DFT results

1. TlMoCl₆ (P3̄1m, no. 162): r²SCAN+U+rVV10 volume per atom 27.4 Å³/atom
2. Li2ZrN2 (P-3m1): r2SCAN volume per atom 10.1 Å³/atom
3. ScZrCo₂ (Fm3̄m, no. 225): r2SCAN volume per atom 16.0 Å³/atom
4. Sc2Al2CO4 (R3m): r²SCAN+rVV10 volume per atom 10.8 Å³/atom
5. RuInGa₂ (P4₂/mnm, no. 136): r2SCAN volume per atom 18.9 Å³/atom
6. NaVCl₃ (Cmcm, no. 63): r²SCAN+U volume per atom 25.1 Å³/atom
7. Li₇Ga₂ (P3̄m1, no. 164): PBE volume per atom 16.3 Å³/atom
8. TlTiCl3 (P-1): r²SCAN+U volume per atom 26.6 Å³/atom
9. Zn₃H₂Cl₄ (Fdd2, no. 43): r2SCAN volume per atom 24.5 Å³/atom
10. BaCoN (P4/mmm, no. 123): r²SCAN+rVV10 volume per atom 19.5 Å³/atom
11. NbS₂Br₂ (P1̄, no. 2): r²SCAN+rVV10 volume per atom 24.5 Å³/atom
12. SrEu(CO₃)₂ (R3̄, no. 148): r²SCAN+rVV10 volume per atom 14.1 Å³/atom
13. Ba₂Sr₂Nb₂O₉ (P6₃/m, no. 176): r²SCANh volume per atom 16.2 Å³/atom
14. tetrarooseveltite (bismuth arsenate): r²SCAN+rVV10 volume per atom 12.5 Å³/atom [lab value: volume = 12.58 Å³/atom (diffraction)]
15. orthorhombic barium bromide (Pnma, no. 62): r2SCAN volume per atom 34.6 Å³/atom [lab value: volume = 33.90 Å³/atom (diffraction)]
16. RbNaB2O4 (P21/m): r²SCAN+rVV10 volume per atom 14.1 Å³/atom
17. Y2GeI2 (R-3m): PBE volume per atom 36.0 Å³/atom
18. ZrAs₂S₅ (C2, no. 5), non-spin-polarized: vdW-DF-cx volume per atom 22.3 Å³/atom
19. EuMg₂H₆ (P4/mmm, no. 123): r2SCAN volume per atom 12.3 Å³/atom
20. Hg5S3 (C2): HSE06+D3 volume per atom 23.9 Å³/atom
21. Li₂PbGeS₄ (I4̄2m, no. 121): r2SCAN volume per atom 20.9 Å³/atom
22. ZrTi₂N₃I₃ (Pmm2, no. 25), non-spin-polarized: r²SCAN+rVV10 volume per atom 22.0 Å³/atom
23. Mg₃VO₄ (P4/mmm, no. 123): r2SCAN volume per atom 9.5 Å³/atom
24. Mn₄P₂Se (I4̄m2, no. 119): r²SCAN+rVV10 volume per atom 19.9 Å³/atom